MACE-MPA-0+D3(BJ) (machine-learned potential) gives Sn₃S₂Se₄ (No. 156) a volume of 24.6 Å³/atom.

r²SCAN predicts that RuCoIrTi (No. 216) has a volume of 14.2 Å³/atom.

GGA-PBEsol predicts that ZrV3 (P4/nmm) has an elastic constant C33 of 159.1 GPa, an elastic constant C44 of 20.23 GPa, a Poisson's ratio (Hill average) of 0.391, a longitudinal speed of sound in a polycrystal of 5.159 km/s, a transverse speed of sound in a polycrystal of 2.179 km/s and an elastic Debye temperature of 295.1 K.

r²SCAN predicts that Ni₂La₂O₅ (No. 15) (at p = 4 GPa) has a largest spin moment on one atom of 1.577 μB.

GGA-PBEsol predicts that Mn₄Sr₂Si₃Ge (No. 38) (at p = 2 GPa) has a theoretical band gap of 0.00 eV.

TM gives ZrMo2O8 (P-3m1) (+2% uniaxial strain along [11-20]) (remark: doubtful: the cells may differ in a second way, such as a distortion that only some of them made, so their differences needn't come from the stated change) a hole mass (harmonic mean over directions) of 2.326 m_e.

HSE predicts that ZnCu₂GeSTe₃ (No. 38) has a theoretical band gap of 0.00 eV.

BEEF-vdW predicts that Zn₆NiIrBa₂ (No. 166) (remark: doubtful: it includes the strain energy of another functional's geometry) has an energy of formation of -0.30 eV/atom.

r²SCAN predicts that MoMg₂O₅ (No. 63) (at p = 15 GPa) has a lattice constant a of 3.781 Å, a lattice constant b of 9.463 Å, a lattice constant c of 9.597 Å, a density of 4.344 g/cm³, a mean distance to the nearest neighbour of 1.888 Å and a shortest distance from Mg to its first shell of neighbours of 1.925 Å.

GGA-PBEsol predicts that RuSc₂Mg (No. 123) has a theoretical band gap of 0.00 eV.

GGA-PBEsol gives Co₂WTiSi₄ (No. 10) a volume of 12.8 Å³/atom.

SCAN gives HgPb₅Se₆ (No. 12) (remark: doubtful: it includes the strain energy of another functional's geometry) an energy of formation of -0.49 eV/atom.

r²SCAN predicts that Y2SeO6 (I-42m) (-1% biaxial strain in the (110) plane) has an energy relative to the unstrained cell of 2.511 meV/atom and a mean in-plane stress, positive in tension of -2.717 GPa.

HSE06+D3(BJ) gives NbTaO (No. 99) (remark: without LO-TO splitting) a top optical phonon of 505 cm-1.

GGA-PBEsol predicts that TiInF6 (R-3) (remark: doubtful) has a lattice constant a of 5.323 Å.

GFN1-xTB (tight binding) predicts that TiSe₃ (No. 63) has a density of states within about 0.2 eV of the Fermi level of 0.236 states/eV per atom.

r2SCAN+SOC predicts that YAg (Cmcm) has a density of states within about 0.2 eV of the Fermi level of 0.837 states/eV per atom and a mean Fermi velocity of 3.457 10⁵ m/s.

GGA-PBEsol predicts that Ni₇FeB₄ (No. 35) has an energy of formation of -0.33 eV/atom.

HSE predicts that Fe₆TiGe₄Si₂ (No. 191) (remark: doubtful: the run may have ended in a false, metastable or unconverged electronic or spin state) has a density of states within about 0.4 eV of the Fermi level of 0.323 states/eV per atom and a largest spin moment on one atom of 2.673 μB.

HSE gives Al₅In₂As₄P₃ (No. 160) (at p = 1 GPa) a lattice constant a of 4.016 Å, a lattice constant c of 69.08 Å, a density of 3.909 g/cm³, a mean distance to the nearest neighbour of 2.441 Å, a shortest distance from Al to its first shell of neighbours of 2.363 Å and a longest distance from Al to its first shell of neighbours of 2.456 Å.

AM05 predicts that SiZr₂N (No. 71) has a density of states within about 0.2 eV of the Fermi level of 0.557 states/eV per atom and a mean Fermi velocity of 3.544 10⁵ m/s.

r²SCAN predicts that β-GaCo (+3.6% strain applied along the [001] axis) has a volume of 11.6 Å³/atom. In the lab, unstrained GaCo (Pm-3m) shows a volume of 11.98 Å³/atom (diffraction).

EV93 predicts that Heusler InAg₂Ce has a net moment of 0.24 μB/atom.

GGA-PBEsol predicts that NiBr₂ (No. 205) (remark: not the ground state; doubtful) has a bulk modulus of 75 GPa. In experiments on NiBr2 (R-3m), the bulk modulus is 26.8 GPa.

evGW0@PBEsol predicts that Mo₂W₂SeTe₇ (No. 156) (+1% strain applied along the [1-100] axis) has a theoretical smallest direct gap of 0.935 eV.

HSE12s gives Al₈Cu (No. 139) a bulk modulus of 88 GPa.

MACE-MPA-0 (machine-learned potential) gives TaW₃Si₈ (No. 65) an energy of formation of -0.37 eV/atom.

GGA-PBEsol predicts that SnCd₂Ag₄GeS₈ (No. 6) (at p = 1.5 GPa) has a theoretical smallest direct gap of 0.404 eV.

rVV10 predicts that C₂H₆Zn (No. 14) has a volume of 9.6 Å³/atom. Measurements on it find a volume of 10.61 Å³/atom (150 K, diffraction).

r²SCAN gives Ta (No. 227) a volume of 18.6 Å³/atom. In experiments on Ta (P-421m), the volume is 18.44 Å³/atom (295 K, diffraction).

BEEF-vdW predicts that Hf2Zr2Se7Te (Pm) (+1.5% uniaxial strain along [100]) has an energy relative to the unstrained cell of 1.706 meV/atom and a uniaxial stress, positive in tension of 1.306 GPa.

SOGGA predicts that HgCd3S3Te (R3m) has an energy of formation of -0.42 eV/atom.